First-principles data

Task: estimate the HSE06 result for Pd substituting for Au (site 2 of 4) in Au9AgIn2 in P4/mmm (1 in 18).
Answer: average DOS within approximately ±0.4 eV of the Fermi level 0.250 states/eV per atom

Q: What does r2SCAN give for the (11-20) surface of Hf3ZrN3 in R3m (6.4 Å film)?
A: The mean NN distance is 2.112 Å, the film thickness measured between the outermost atomic centers is 4.811 Å and the minimum atomic pair distance r_min is 2.020 Å.

Q: What does r2SCAN give for the (110) surface of BaSr4Ca8 in C2/m (10.3 Å film)?
A: The mean NN distance is 3.917 Å, the film thickness measured between the outermost atomic centers is 9.741 Å and the minimum atomic pair distance r_min is 3.837 Å.

Task: estimate the PBEsol result for LiNbO3-type magnesium metatitanate.
Answer: V/N 10.2 Å^3/atom
When MgTiO3 (R-3) is measured, the volume is 10.25 Å³/atom (diffraction).

Task: estimate the r²SCAN+rVV10 result for Cr substituting for Cd in CdSe in Fm-3m (1 in 27).
Answer: energy of substitution -0.20 eV

Q: What does r²SCAN-L give for a substitutional As impurity at the Si site (9-fold site) in hexagonal MgRh6Si4 in P-6m2 (1/12 substitution) (remark: doubtful: it includes the strain energy of another functional's geometry)?
A: The energy of substitution is 0.92 eV.

Task: estimate the PBEsol result for the (001) surface of CeGaO3 in Pnma (8.1 Å film).
Answer: surface energy γ 1.07 J/m^2

Task: estimate the PBEsol result for a substitutional Sb impurity at the Mg site in orthorhombic Li2MgCl4 in Cmmm (1/4 substitution).
Answer: energy of substitution 5.25 eV